Simulation summary

Compound; Symmetry; Case; Method; Remark; Result; lab value
hexagonal CaBe2O3 (calcium beryllium oxide); P-62m, no. 189; -; HSE06; -; theoretical band gap 5.77 eV; -
(2 1 -2) monoclinic Mg2Ga2Sb2TeSe surface; Pm, no. 6; -; r2SCAN+rVV10; -; surface formation energy 0.58 J/m²; -
Hf2NbHgB4; P-6m2; (0001) surface; r2SCAN; -; surface formation energy 1.66 J/m²; -
monoclinic Tl2Sb2O(AsO4)2; P21/c, no. 14; -; r2SCAN; -; bulk modulus B0 15 GPa; -
TiRuIr6; Fm-3m; -; r2SCAN; -; "ρ 19.11 g/cc; energy above the lowest-energy combination of other phases -3 meV per atom; atomization energy per atom 7.13 eV atom⁻¹; D(EF) 0.67 per eV per atom"; -
orthorhombic CoAl5Te3O18; Cmm2, no. 35; temperature: 300; HSE06; -; κL,c (300 K, BTE, HSE06) 29.87 W/(m·K); -
cubic LaRuSn3 intermetallic; Pm-3n, no. 223; gap: HSE06; an index that was given by hand; with an index that was given by hand; "mask-induced best-focus difference between two pitches 7.2 nm; thickness giving an optical density (OD) of 3 at a wavelength of 193 nm 45 nm; dense L/S contrast of the mask 94.0 %; n (film, λ = 193 nm) 1.80; imaginary part of the film's refractive index at 193 nm 2.34"; -
monoclinic Al3Te5 (aluminum telluride); P21, no. 4; (0 1 1) slab; r2SCAN; may be polar; surface formation energy 0.25 J/m²; -
monoclinic Na4GaAlTa2O10; Cc, no. 9; -; r2SCAN; -; "ρ 5.32 g/cc; energy above the lowest-energy combination of other phases 53 meV per atom; atomization energy per atom 5.70 eV atom⁻¹"; -
perovskite KTaO3; -; temperature: 300; HSE06; -; κL,c (300 K, BTE, HSE06) 6.58 W/(m·K); thermal conductivity 13.1 W/(m K) (300 K)
Nd2BeBO2; Immm; -; r2SCAN; -; V/N 15.1 Å^3/atom; -
(0 1 0) orthorhombic GaSeCl surface; Pnnm, no. 58; -; r2SCAN+rVV10; -; ionization potential 7.62 eV; -